First-principles data

compound & space group & system & functional & V/N [A^3/atom] & experiment \\
\hline
NbWS$_{2}$Se$_{2}$ & Pm, no. 6 & (001) plane strained biaxially by -0.8% & rev-vdW-DF2 & 20 & - \\
C$_{10}$H$_{6}$F$_{6}$N$_{2}$O$_{2}$ & P$\bar{1}$, no. 2 & 4 GPa & r²SCAN+D4 & 8 & C10H6F6N2O2 (P-1) at ambient pressure: volume = 10.64 Å³/atom (294 K, diffraction) \\
HfTi$_{2}$Ta$_{2}$N$_{5}$ & R$\bar{3}$m, no. 166 & - & BEEF-vdW & 11 & - \\
Ti2ZrRuN4 & P-6m2 & - & PBEsol & 10 & - \\